Formula; Space group; System; Theory; Remark; Result; measured
Al2CuPt; #187; -; DFT (PBEsol); -; "elastic constant C33 281.4 GPa; elastic constant C44 62.36 GPa; Poisson's ratio (Hill average) 0.343; longitudinal speed of sound in a polycrystal 4.870 km/s; transverse speed of sound in a polycrystal 2.382 km/s; elastic Debye temperature 328.9 K"; -
TaNaN2; #166; (11-20)-plane biaxial strain: -1.6%; DFT (PBEsol); -; "hole mass (harmonic mean over directions) 0.347 m_e; shear modulus (Hill average) 111.9 GPa; Young's modulus (Hill average) 272.6 GPa; energy relative to the unstrained cell 6.839 meV/atom; mean in-plane stress, positive in tension -5.794 GPa"; -
Mo2NbB6; #166; -; DFT (PBEsol); -; volume 8.8 Å³/atom; -
Li (elemental lithium); #229; -; r2SCAN meta-GGA; -; bulk modulus 13 GPa; bulk modulus 12 GPa (298 K)
ilmenite cadmium metastannate; #148; -; DFT-LDA; doubtful; hole mass (harmonic mean over directions) 2.468 m_e; -
L12 trinickel silicide; -; -; DFT-LDA; doubtful; density of states within about 0.2 eV of the Fermi level 0.439 states/eV per atom; -
beta-plumbous fluoride; -; -; DFT (PBEsol); -; bulk modulus 77 GPa; bulk modulus 60.17 GPa (fluorite, single crystal, 298 K, adiabatic, resonance)
Al3P2As; #119; -; PET-MAD-S 1.6 (machine-learned potential); -; "shear modulus (Hill average) 45.01 GPa; Young's modulus (Hill average) 112.5 GPa; elastic constant C11 143.5 GPa; elastic constant C12 25.96 GPa; elastic constant C13 54.85 GPa; elastic constant C33 115.0 GPa"; -
Al3N2As; I-4m2; -; PET-MAD-S 1.6 (machine-learned potential); -; formation energy -0.98 eV/atom; -
NaTl-type ZnLi; #227; -; DFT (PBEsol); -; "elastic constant C44 52.07 GPa; Drude plasma energy (mean over directions) 7.932 eV; resistivity times mean free path, ρλ (mean over directions) 8.382 10⁻¹⁶ Ω m²; Poisson's ratio (Hill average) 0.241; longitudinal speed of sound in a polycrystal 4.518 km/s; transverse speed of sound in a polycrystal 2.640 km/s"; -
villiaumite (sodium fluoride); -; -; PBE0@PBE; -; theoretical smallest direct gap 9.269 eV; band gap 11.5 eV
Al2AgCo; #225; -; DFT (PBEsol); -; "density of states within about 0.2 eV of the Fermi level 0.559 states/eV per atom; mean Fermi velocity 5.363 10⁵ m/s; shear modulus (Hill average) 46.48 GPa; Young's modulus (Hill average) 126.2 GPa; elastic constant C11 174.8 GPa; elastic constant C12 135.0 GPa"; -